In2TeS (space group #46) by r²SCAN → largest In–ligand distance in the first coordination shell 4.258 angstrom
Sc4La2As2S (space group #8) by r²SCAN → volume 24.2 Å³ per atom
InPt2Pd4La2 (space group #12) by HSE → theoretical energy gap 0.00 eV
Ca2Sr2NaB3N6 (space group #69) by HSE12 → conduction-band effective mass 0.38 m₀
Cd3ZnS2Te2 (space group R3m) by HISS+SOC → theoretical lowest direct bandgap 0.993 eV, direction-averaged hole mass m_h (harmonic mean) 0.287 m₀
CuMgSTe (space group #123), 4.5 GPa by GGA-PBEsol → density of states N(E) averaged over approximately E_F ± 0.2 eV 0.390 states/eV per atom, mean Fermi speed 5.658 10⁵ m/s
ZnCr8Nb3 (space group #156) by PET-OMat-S (machine-learned potential) → second-order elastic constant C44 56.44 GPa, Voigt-Reuss-Hill Poisson ratio ν_VRH 0.348, speed of sound (longitudinal, polycrystalline) 6.118 km s⁻¹, transverse elastic wave velocity in the polycrystal 2.950 km s⁻¹, Debye temperature Θ_D from the average sound velocity 413.0 K
NiPt (space group Amm2) by TASK → density of states N(E) averaged over approximately E_F ± 0.2 eV 1.366 states/eV per atom, spin polarization near the Fermi level -80.34 %, largest local spin magnetic moment μ_spin 0.974 μB [observed: Ni0.5Pt0.5 (alloy, Fm-3m): ordered moment = 0.28 μB (for Ni, magnetic diffuse neutron scattering)]